{"formula": "ZnMn3C2", "sg": "P63/mmc, hexagonal", "case": "spins ferromagnetic", "xc": "rMS-RPBEl", "theoretical band-gap energy [eV]": 0.00}
{"formula": "Pb13Sn2Si", "sg": "P3m1, trigonal", "xc": "LDA", "theoretical band-gap energy [eV]": 0.00}
{"formula": "ordered Sc0.5Ga0.5N", "sg": "R-3m, rhombohedral", "xc": "evGW0@r²SCAN", "theoretical band-gap energy [eV]": 2.74}
{"formula": "Lu2La2SiGeO", "sg": "Cmmm, orthorhombic", "xc": "BEEF-vdW", "theoretical band-gap energy [eV]": 0.00}
{"formula": "Sb3Ga3N5As", "sg": "P3m1, trigonal", "case": "+0.5% biaxial strain in the (0001) plane", "xc": "HSE06+D3(BJ)", "theoretical band-gap energy [eV]": 0.00}
{"formula": "triclinic CaGe2O5", "case": "-0.75% biaxial strain in the (001) plane", "xc": "r2SCAN", "theoretical band-gap energy [eV]": 3.43}
{"formula": "wurtzite ZnTe", "sg": "P63mc", "xc": "HSE06", "theoretical band-gap energy [eV]": 2.18, "measured": "ZnTe (P63mc): band gap = 2.3 eV (nanostructure, micro-photoluminescence of single nanowires at room temperature)"}
{"formula": "ordered AlGaS2.5Se0.5", "sg": "C2, monoclinic", "xc": "PBEsol", "theoretical band-gap energy [eV]": 1.12}
{"formula": "B20 CrSi", "xc": "TPSS", "theoretical band-gap energy [eV]": 0.00, "measured": "band gap = 0 eV (metallic, no gap)"}
{"formula": "BiCd2PSe6", "sg": "Cmc21, orthorhombic", "xc": "AK13", "theoretical band-gap energy [eV]": 1.36}
{"formula": "RhZrAs", "sg": "P4/nmm, tetragonal", "xc": "HISS", "theoretical band-gap energy [eV]": 0.00}
{"formula": "Sn2La2O7", "sg": "Fd-3m, cubic", "case": "-2% uniaxial strain along [001]", "xc": "WC", "theoretical band-gap energy [eV]": 2.71, "measured": "unstrained Sn2La2O7 (cubic, Fd-3m): optical gap = 3.93 eV (hydrothermal powder, 13 nm crystallites, from absorption edge, UV-vis diffuse reflectance)"}